crystal & symmetry & case & experiment & functional & remark & result \\
\hline
Mg4S2SeTe & P3m1 & -3% biaxial strain in the (0001) plane & - & HSE06@PBE & - & calculated band-gap energy 1.82 eV \\
MoWS$_{3}$Se & P3m1, No. 156 & - & - & PBE+D3(BJ) & - & formation enthalpy -0.89 eV/atom \\
O3-ScNaO$_{2}$ & R$\bar{3}$m, No. 166 & +3% equibiaxial strain in (0001), other strain components zero & - & PBEsol & - & static dielectric constant κ 20.9 \\
Cu$_{3}$VTi$_{2}$ & P3m1, No. 156 & at 2 GPa & - & AM05 & - & calculated band-gap energy 0.00 eV \\
BaSb$_{2}$O$_{6}$ & P$\bar{3}$1m, No. 162 & -0.8% biaxial strain parallel to (0001) & - & PBEsol & - & (0001) out-of-plane strain 0.775 % \\
4H-Si & - & +3% biaxial strain parallel to (11$\bar{2}$0) & unstrained Si (Fd-3m): volume = 20.02 Å³/atom (300 K, diffraction) & PBE & - & cell volume per atom 21.4 Å^3/atom \\
ReNbS$_{2}$Se$_{2}$ & P$\bar{6}$m2, No. 187 & - & - & LDA & - & magnetization M 0.00 μB/atom \\
VNaO$_{2}$ & C2/m, No. 12 & +0.5% biaxial strain parallel to (001) & - & PBEsol & - & magnetization M 0.00 μB/atom \\
MoTiSr$_{2}$O$_{6}$ & I4/m, No. 87 & -1% biaxial strain parallel to (110) & - & HSE06 & - & largest local magnetic moment (spin contribution) 0.909 Bohr magnetons \\
CeAuSn & P63mc & +2% uniaxial strain along [0001] & - & PBEsol & - & spin polarization P close to the Fermi level 93.47 %; largest local magnetic moment (spin contribution) 0.865 Bohr magnetons; strain energy 1.843 meV atom⁻¹; axial stress under uniaxial loading (tensile positive) 1.092 GPa \\
Cd2MnO4 & Fmmm & at 7.5 GPa & - & LDA & - & cell volume per atom 10.6 Å^3/atom \\
AlInScN$_{3}$ & C2/m, No. 12 & - & - & vdW-DF2 & - & calculated band-gap energy 1.61 eV \\
CuSbZr$_{2}$O$_{6}$ & P4/mmm, No. 123 & - & - & SevenNet-0 (machine-learned potential) & - & formation enthalpy -1.93 eV/atom \\
Pb$_{2}$SSe & - & 2D sheet & - & PBE & - & average in-plane Young's modulus of the sheet 33.66 N/m \\
Al$_{4}$As$_{3}$Sb & Cm, No. 8 & +4.5% biaxial strain parallel to (010) & - & PBEsol & - & calculated band-gap energy 0.27 eV \\
NaCl-type ZrAs & - & - & - & LDA & - & electronic DOS in a window of about ±0.2 eV centered on the Fermi energy 0.481 states/eV per atom; average Fermi velocity 7.495 10⁵ m/s; arithmetic mean of the Voigt and Reuss shear moduli 71.51 GPa; Young's modulus E in the Hill approximation 182.6 GPa; second-order elastic constant C$_{11}$ 347.0 GPa; second-order elastic constant C$_{12}$ 30.91 GPa \\
V$_{2}$ZnCuO$_{7}$ & C2, No. 5 & - & - & r2SCAN & - & magnetization M 0.09 μB/atom \\
TlScRbCsCl$_{6}$ & F$\bar{4}$3m, No. 216 & - & - & PBEsol & - & formation enthalpy -1.92 eV/atom \\
BiSbSeTe2 & Cm & +3% biaxial strain in the (001) plane & - & PET-OMat-S+D3(BJ) (machine-learned potential) & - & strain energy 7.368 meV atom⁻¹; mean in-plane stress σ$_{∥}$ (positive = tensile) 1.218 GPa \\
GaIn$_{3}$N$_{4}$ & P3m1, No. 156 & +0.5% biaxial strain parallel to (0001) & - & HSE06 & - & calculated band-gap energy 1.00 eV \\
Cu & Fm-3m & - & bulk modulus = 137.3 GPa (fcc, 300 K, resonant ultrasound spectroscopy) & PBEsol & - & bulk modulus B 166 GPa \\
RuZrBa$_{2}$O$_{6}$ & P4/mmm, No. 123 & - & - & r2SCAN+rVV10 & doubtful: it includes the strain energy of another functional's geometry & formation enthalpy -2.92 eV/atom \\
scheelite-type TcTlO$_{4}$ & - & - & - & PBEsol & - & electron effective mass 1.15 m0 \\
ZrHf$_{3}$O$_{8}$ & Pmm2, No. 25 & +2.25% equibiaxial strain in (100), other strain components zero & - & PBEsol & - & mean in-plane stress σ$_{∥}$ (positive = tensile) 8.304 GPa \\
InYO$_{3}$ & R32, No. 155 & - & - & MACE-MPA-0+D3(BJ) (machine-learned potential) & - & arithmetic mean of the Voigt and Reuss shear moduli 55.70 GPa; Young's modulus E in the Hill approximation 148.6 GPa; second-order elastic constant C$_{11}$ 248.0 GPa; second-order elastic constant C$_{12}$ 132.8 GPa; second-order elastic constant C$_{13}$ 108.2 GPa; second-order elastic constant C$_{33}$ 179.6 GPa \\
PtCo3Si4 & R3 & - & - & GFN1-xTB (tight binding) & - & second-order elastic constant C$_{44}$ 58.07 GPa \\
Mg$_{3}$HgS$_{4}$ & P3m1, No. 156 & - & - & PBE+D3(BJ) & - & m$_{h}$* (harmonic average over directions) 0.494 m0 \\
GaInO$_{3}$ & Cm, No. 8 & +3.6% biaxial strain parallel to (001) & - & PBEsol & - & a 12.98 Å; lattice constant b 3.346 Å; c 5.974 Å; crystal density 6.097 g/cc; avg. NN distance r$_{NN}$ 1.950 Å; minimum first-shell coordination distance d$_{min}$ of In 2.008 Å \\
MoCsF$_{3}$ & Pm$\bar{3}$m, No. 221 & fixed CsMnF$_{3}$ cell & - & PBE & doubtful & electronic DOS in a window of about ±0.4 eV centered on the Fermi energy 0.771 states/eV per atom \\
PbCdAs$_{2}$ & P$\bar{4}$m2, No. 115 & at 2 GPa & - & LDA & - & calculated band-gap energy 0.00 eV \\
CdTe & Fm$\bar{3}$m, No. 225 & fixed MnTe cell & unstrained CdTe (F-43m): longitudinal speed of sound = 3.08 km/s; unstrained CdTe (phase not stated): Debye temperature = 158 K (bulk value); unstrained CdTe (zincblende, F-43m): transverse speed of sound = 1.7 km/s (300 K) & MACE-MPA-0 (machine-learned potential) & - & polycrystalline longitudinal sound velocity 4.171 km s⁻¹; v$_{t}$ (polycrystal) 1.844 km s⁻¹; θ$_{D}$ from elastic constants 214.1 K \\
VWGe$_{2}$Si$_{2}$ & P4mm, No. 99 & - & - & PBE & doubtful: it includes the strain energy of another functional's geometry & formation enthalpy -0.15 eV/atom \\